Calculated properties

HSE06 predicts that V_Au⁰ in Mg₂Pt₅Au in #55 (supercell of 32 atoms) has a DOS within ~0.4 eV of EF of 0.563 states/eV per atom.
HSE06 predicts that a (010)-oriented Ca₂NiCuSn₄ surface in #38 (6.5 Å thick film) has a calculated band gap of 0.00 eV.
HSE06 predicts that Mo₃P in #5 has a DOS within ~0.4 eV of EF of 0.552 states/eV per atom.
r²SCAN+SOC gives a (110)-oriented Ag₅Cu₂ surface in #139 (10.0 Å thick film) a WF of 4.23 eV.
PBEsol gives a neutral S vacancy in SrLaAuSTe2 in Cmcm (36-atom cell, from the pure elements) a defect formation enthalpy ΔHf of 2.61 eV.
r²SCAN+rVV10 gives V_Zr⁰ (next to 3 S and 3 Se) in Zr₂Sn₃S₅Se₅ in #156 (supercell of 45 atoms) a calculated widest DOS gap near the Fermi level EF of 0.543 eV and a calculated energy of the lowest unoccupied state relative to the highest occupied state of 0.543 eV.
GW (G₀W₀@r²SCAN) predicts that Si_O in spinel Mg₂GeO₄ (site fraction 1/32) has a calculated widest DOS gap near the Fermi level EF of 2.509 eV and a calculated energy of the lowest unoccupied state relative to the highest occupied state of 2.509 eV. In the lab, Mg2GeO4 (spinel, Fd-3m) shows an optical gap of 5.1 eV (film, spectroscopic ellipsometry).
rev-vdW-DF2 gives Te_Mo in cubic BaMoO₃ (doped with 25% tellurium) (remark: doubtful: the cell's symmetry or starting geometry may have kept it from a lower structure) a DOS within ~0.4 eV of EF of 0.365 states/eV per atom.
PBEsol gives a (110)-oriented MnRuCoSi surface in #216 (8.1 Å thick film) a WF of 4.76 eV.
r2SCAN gives Hf_In in TlSe-type InGaTe₂ (site fraction 1/8) (remark: doubtful: the cell's symmetry or starting geometry may have kept it from a lower structure) an average distance from the dopant site to its 10 nearest neighbors of 3.311 angstrom and an atomic volume change ΔΩ/Ω0 of -4.936 %.
MACE-MPA-0 (machine-learned potential) predicts that Zn₂As₂O₇ in #2 has a mean atomic volume of 12.6 Å³ per atom. In the lab, Zn2As2O7 (C2/c) shows a volume of 12.13 Å³/atom (240 K, diffraction).
r2SCAN gives a (10-10)-oriented Ca₂Ag surface in #189 (7.1 Å thick film) a surface energy γ of 0.57 J m-2.
PBEsol predicts that Sn_Al (next to 3 Ag, 6 Al and 3 Cu) in Ag₂CuAl₄ in #160 (site fraction 1/16) has a substitutional energy of 0.49 eV.
r2SCAN gives the (110) surface of TaW5 in C2/m (6.0 Å film) a mean NN distance of 2.588 angstrom, a distance between the top and bottom atomic planes of the slab of 4.611 angstrom and a min. internuclear distance of 2.551 angstrom.
r²SCAN+rVV10 predicts that V_Ni⁰ in Ca₂MgNi₂ in #127 (supercell of 30 atoms) has a DOS within ~0.4 eV of EF of 0.616 states/eV per atom.
r2SCAN predicts that Cu2CdGeSe3Te in Cm has an a-axis length of 8.332 angstrom, a lattice parameter b of 8.300 angstrom and a unit-cell edge length c of 6.975 angstrom.
PET-OMat-S (machine-learned potential) gives Y₆Zn₃SiGe₂ in #12 a formation energy of -0.54 eV per atom.
r2SCAN predicts that V_O⁰ (site 4 of 5) in α-FeMoO₄ (supercell of 24 atoms) (remark: doubtful: the average over energy may be far from the value at the Fermi level itself, and can even change the other way) has a DOS within ~0.4 eV of EF of 0.247 states/eV per atom.
PBEsol gives Asᵢ⁰ in SrRh₆SiAs₃ in #187 (supercell of 33 atoms) a DOS within ~0.4 eV of EF of 0.446 states/eV per atom.
r2SCAN gives Xeᵢ⁰ in Sc₂AgSi₂ in #127 (supercell of 30 atoms) a maximum host-atom displacement of 0.901 angstrom.
MS2 gives V_Sc⁰ (15-fold site) in Sc₅Si₃ in #193 (supercell of 32 atoms) a DOS within ~0.4 eV of EF of 0.649 states/eV per atom.
PBEsol predicts that As_O (site 1 of 3) in Ta₂O₅ in #59 (doped with 5% arsenic) has a calculated energy of the lowest unoccupied state relative to the highest occupied state of 0.392 eV.
PBEsol predicts that the (001) surface of WCr2 in I4/mmm (17.6 Å film) has a magnetic moment per atom of 0.33 μB per atom.
HSE06 predicts that Al_Sn (next to 3 Si and 1 Sn) in Sn₅Ge₇Si₄ in #156 (site fraction 1/15) has a calculated energy of the lowest unoccupied state relative to the highest occupied state of 0.000 eV.